DFT results

According to DFT-PBEsol, Sr₃MnN₃ (P6₃/m) (+1% biaxial strain in the (0001) plane) (remark: doubtful) has a spin polarisation near the Fermi level of 54.73 %.
According to GW (G₀W₀@r²SCAN), La2ScInO6 (P21/c) (at 6 GPa) has a calculated band gap of 6.0 eV.
At the DFT-r2SCAN level, ZrPdSn (Pnma) (remark: doubtful: it relaxed to a cell whose proportions differ from the given one's by over 8%) shows a volume of 20 Å³/atom. In the lab, ZrPdSn (F-43m) shows a volume of 21.05 Å³/atom (diffraction).
According to DFT-HSE06, MgAu₄In₂ (I4/mmm) has a volume of 20 Å³/atom.
At the MS-PBEl level, EuCo4Sb3 (P4/mmm) shows a density of states within about 0.2 eV of the Fermi level of 0.711 states/eV per atom, a spin polarisation near the Fermi level of 20.17 % and a largest spin moment on one atom of 6.585 μB.
At the v2-sregTM level, Ti3TaNb2GeSi2 (Ima2) shows a density of states within about 0.4 eV of the Fermi level of 0.764 states/eV per atom.
At the DFT-HSE06 level, delafossite YCuO₂ (R3̄m) (+3% biaxial strain in the (0001) plane) shows an electron effective mass of 0.67 m_e.
According to rSCAN, monoclinic HfO₂ (+1.5% shear strain between [010] and [001]) has a hole mass (harmonic mean over directions) of 2.464 m_e.
At the PET-OMat-S (machine-learned potential) level, Ru₅Ir₂Si₂Ge₂ (P3m1) shows a bulk modulus of 201 GPa.
According to DFT (LDA), TaVNi4 (Pmmn) has a formation energy of -0.3 eV/atom.
According to GFN1-xTB (tight binding), InGa2BP4 (R3m) has a bulk modulus of 84 GPa.
At the DFT-r2SCAN level, RhLiZnGa (Pm) shows a density of states within about 0.2 eV of the Fermi level of 0.267 states/eV per atom.